Simulation summary

## 4H-SnS2, at 1.5 GPa
r2SCAN+D3(BJ) results
theoretical E_gap: 1.4 eV
measured: SnS2 (4-layer polytype, P63mc) at ambient pressure: band gap 2.22 eV (optical absorption)

## Cu2HgIn2S5 (Cm)
SCAN results
remark: doubtful: it includes the strain energy of another functional's geometry
E_form: -0.6 eV/atom

## CoMo (Pm-3m)
DFT-LDA results
remark: not the ground state
density of states N(E) averaged over approximately EF ± 0.2 eV: 2.047 states/eV per atom
degree of spin polarisation around EF: -35.94 %
maximum atom-resolved spin moment: 1.195 μB

## Hf3CN2 (Immm)
HSE06 hybrid DFT results
density of states N(E) averaged over approximately EF ± 0.2 eV: 0.208 states/eV per atom

## CaPdCoP2 (F222)
PET-OMat-S (machine-learned potential) results
maximum phonon frequency at Γ (simulation cell): 371.9 cm^-1

## SiH (R-3m)
DFT-LDA results
average volume per atom: 15 A^3/atom
measured: SiH (P-3m1): volume 17.15 Å³/atom (diffraction)

## ordered Cs0.5Rb0.5CaAs0.5Sb0.5 (P4mm)
DFT-LDA results
elastic modulus C33: 36.66 GPa
elastic modulus C44: 6.32 GPa
VRH Poisson's ratio: 0.289
longitudinal sound speed in the polycrystalline material: 3.137 km/s
S-wave velocity of the polycrystalline material: 1.709 km/s
θD from the mean sound velocity: 171.5 K

## cubic CdSe (F-43m), +2.4% biaxial strain in the (110) plane
PBEsol+D3(BJ) results
E_strained − E_unstrained: 7.804 meV atom⁻¹
average in-plane stress (tensile positive): 1.933 GPa

## Ti2GaGe3 (Amm2), +1.6% biaxial strain in the (001) plane
DFT (PBEsol) results
density of states N(E) averaged over approximately EF ± 0.2 eV: 0.337 states/eV per atom
E_strained − E_unstrained: 7.260 meV atom⁻¹
average in-plane stress (tensile positive): 4.461 GPa

## MoNiCu2 (P4mm)
MACE-MPA-0 (machine-learned potential) results
frequency of the lowest Γ-point optical mode (negative values denote imaginary frequencies): 111.5 cm^-1

## GaAs2 (Pa-3)
PET-OMAD-S (machine-learned potential) results
remark: without LO-TO splitting
maximum zone-center phonon frequency (no LO-TO splitting): 234 cm^-1

## Zn2CuAs (Fm-3m)
HSE06 hybrid DFT results
remark: without LO-TO splitting
maximum zone-center phonon frequency (no LO-TO splitting): 117 cm^-1